DFT results

PBEsol gives W2Ta (Fmmm) ([100] axis strained by +2%, remaining dimensions unchanged) a density of states within about 0.2 eV of the Fermi level of 0.457 states/eV per atom, a mean Fermi velocity of 7.559 10⁵ m/s, an energy relative to the unstrained cell of 9.156 meV/atom and a uniaxial stress, positive in tension of 8.800 GPa. PBE predicts that TiSO5 (Pnma) (+0.8% equibiaxial strain in (100)) has a longest distance from S to its first shell of neighbours of 1.493 Å and a strain normal to the (100) plane of -0.544 %. MACE-MPA-0 (machine-learned potential) predicts that TiSiC2 (P3m1) has a volume of 12 Å³/atom. PBE gives WSiAs (P4/nmm) (on the lattice of TaSiAs) (remark: without LO-TO splitting) a highest zone-center phonon of 423 cm-1. non-SCC DFTB (tight binding) predicts that silicon carbide (SiC) (P-6m2) has an energy relative to the R3m structure of 1310 meV/atom. LAK gives NdMn2Si2 (I4/mmm) a calculated band gap of 0.0 eV. LDA gives ordered W0.25Mo0.75Te2 (P-6m2) (+3% uniaxial strain parallel to [1-100]) a calculated band gap of 0.6 eV. PBE+D3(BJ) predicts that Sb2CO5 (Imm2) has an electron effective mass of 0.56 m_e. GLLB-SC gives cubic perovskite barium zirconate an electron effective mass of 0.58 m_e. PBEsol predicts that SnNbPb2O6 (P4/mmm) has a density of states within about 0.2 eV of the Fermi level of 0.360 states/eV per atom. GFN1-xTB (tight binding) gives boron arsenide (BAs) (P63/mmc) (-3% equibiaxial strain in (0001)) a lowest optical phonon at the zone centre (negative if imaginary) of -277.9 cm⁻¹. rSCAN predicts that Co3PtGe2Si2 (Pm) has a calculated band gap of 0.0 eV. PBEsol predicts that Si2GeSn (P-4m2) (+1% biaxial strain in the (110) plane) has a lowest optical phonon at the zone centre (negative if imaginary) of 71.59 cm⁻¹. LDA predicts that cadmium stannate (Cd2SnO4) (Imma) (at the lattice parameters of Zn2SnO4) has an electron effective mass of 0.23 m_e. Measurements on Cd2SnO4 (phase not stated) find an electron mass of 0.36 m_e (film, 7e+20 carriers per cm³, 298 K, degenerate n-type, sputtered, from real permittivity, optical Drude analysis). PBE+D3(BJ) gives WMoS3Te (P3m1) (-3% biaxial strain in the (0001) plane) a lattice constant a of 3.137 Å, a lattice constant c of 12.60 Å, a density of 7.787 g/cm³, a mean distance to the nearest neighbour of 2.445 Å, a shortest distance from S to its first shell of neighbours of 2.388 Å and a longest distance from S to its first shell of neighbours of 2.398 Å. r²SCAN predicts that MoW3Ta2C6 (Cm) has a volume of 11 Å³/atom. SevenNet-0 (machine-learned potential) gives AuCu3-type In3Sc (Pm-3m) a bulk modulus of 61 GPa. PBE gives GaAuSe2 (C2/m) (at the lattice parameters of AuGaS2) a density of states within about 0.2 eV of the Fermi level of 0.284 states/eV per atom and a mean Fermi velocity of 7.394 10⁵ m/s. PBEsol predicts that TaZr5C4 (P3m1) has a density of states within about 0.2 eV of the Fermi level of 0.532 states/eV per atom. CHGNet 0.3.0 (machine-learned potential) predicts that Ca2PI (R-3m) has a volume of 30 Å³/atom. As measured, Ca2PI (R-3m) has a volume of 29.75 Å³/atom (diffraction). PBEsol predicts that LuH3O3 (P63) has a volume of 8 Å³/atom. HSE06 predicts that InGeSbTe4 (I-4m2) has a calculated band gap of 0.0 eV. LDA predicts that In2Al2N3As (Cm) (-2.4% uniaxial strain along [010]) has a volume of 15 Å³/atom. PET-OMat-S (machine-learned potential) predicts that rock-salt CaS (Fm-3m) (remark: without LO-TO splitting) has a highest zone-center phonon of 217 cm-1. As measured, CaS (Fm-3m) has a highest zone-centre phonon of 229 cm⁻¹ (single crystal, infrared reflection). vdW-DF-C09 predicts that cubic lead titanate (Pm-3m) (relaxed from Pm-3m) has a formation energy of -2.6 eV/atom. When PbTiO3 (P4mm) is measured, the formation enthalpy is -1191 kJ/mol (single crystal, 298 K, Knudsen effusion mass spectrometry with DSC heat capacities). PBEsol gives K2MgO2 (Immm) an elastic Debye temperature of 287.8 K. PBEsol predicts that HgCdPBr (Pmm2) (+1.5% uniaxial strain parallel to [010]) has a lattice constant a of 4.436 Å, a lattice constant b of 4.521 Å, a lattice constant c of 5.840 Å, a density of 6.008 g/cm³, a mean distance to the nearest neighbour of 2.542 Å and a shortest distance from Br to its first shell of neighbours of 2.792 Å. vdW-DF2 predicts that MoSeTe (R3m) (+4.5% [1-100]/[11-20] shear strain) has a calculated band gap of 0.6 eV. PBEsol predicts that Al2B3N5 (R3m) (-1.5% uniaxial strain along [0001]) has an electron effective mass of 0.43 m_e. PBE gives TaCr (Cmmm) a lowest optical phonon at the zone centre (negative if imaginary) of 204.5 cm⁻¹. rev-vdW-DF2 gives TaCrTe4 (P2/m) (collinear AFM, moments changing sign from one (010) plane to the next) a magnetic moment of 0.0 μB/atom. PBEsol gives AlCuCoHf (Pmm2) a density of states within about 0.2 eV of the Fermi level of 0.677 states/eV per atom and a mean Fermi velocity of 3.746 10⁵ m/s.